Calculated properties

Task: estimate the revTPSS result for tetragonal Nb1 P1 (I4_1md, no. 109) (+1.6% axial strain in the [110] direction).
Answer: calculated band gap 0.0 eV
Experimentally, unstrained Nb1 P1 (non-centrosymmetric tetragonal, I41md) has a band gap of 0 eV (metallic, no gap).